Computed values

We ran r²SCAN on HfSnO4 (space group Pmn21) (at 20 GPa) and found that its theoretical smallest direct gap is 4.127 eV.

We ran PBE+D3 on demicheleite-(I) (BiSI) (space group Pnma) (uniaxial strain ∥ [010]: +3%) and found that its theoretical smallest direct gap is 1.619 eV. Measurements on unstrained BiSI (Pnma) find a smallest direct gap of 1.63 eV (room-temperature photoluminescence peak).

We ran HSE06@PBE on MgS (space group P63mc) (-1.5% biaxial strain in the (0001) plane) and found that its theoretical smallest direct gap is 4.547 eV.

We ran GGA-PBEsol on Al1 Ga1 Sb2 (space group P3m1) (remark: doubtful: the gap is so narrow that the bands may be crossed or inverted) and found that its theoretical smallest direct gap is 0.032 eV.

We ran PBE+D3(BJ) on S4 Se2 Zr3 (space group P-1) and found that its theoretical smallest direct gap is 1.046 eV.

When Hf1 O8 Ti3 (space group Cmmm) is calculated with revPBE, the theoretical smallest direct gap is 2.190 eV.

When La1 Lu1 O3 (space group R-3c) (under an applied pressure of 12 GPa) is calculated with HSE06@PBE, the theoretical smallest direct gap is 6.422 eV. Measurements on La1 Lu1 O3 (Pnma) find an optical gap of 5.6 eV (at an unstated temperature, on a single crystal).

We ran GGA-PBEsol on C (space group Ia-3) and found that its theoretical smallest direct gap is 2.283 eV. Experiment gives C (diamond, Fd-3m) a smallest direct gap of 7.4 eV (single crystal, 300 K, type IIa, optical).